At the GW (G0W0 from PBEsol) level, cubic Al₃BN₄ (space group P-43m, #215) (+3.6% biaxial strain in the (001) plane, other dimensions held) shows a computed direct gap Eg,dir of 4.380 eV.
At the HSE06@PBE level, a 2D sheet of gallium selenide (GaSe) shows a computed direct gap Eg,dir of 2.680 eV.
At the HSE06@PBE level, orthorhombic Ga₂AlB₂N₅ (space group Imm2, #44) (-2.4% biaxial strain in the (001) plane) shows a computed direct gap Eg,dir of 4.345 eV.
At the AM05 level, wurtzite GaN (space group P63mc) shows a computed direct gap Eg,dir of 1.916 eV. When GaN (P63mc) is measured, the band gap is 3.4 eV (wurtzite, optical).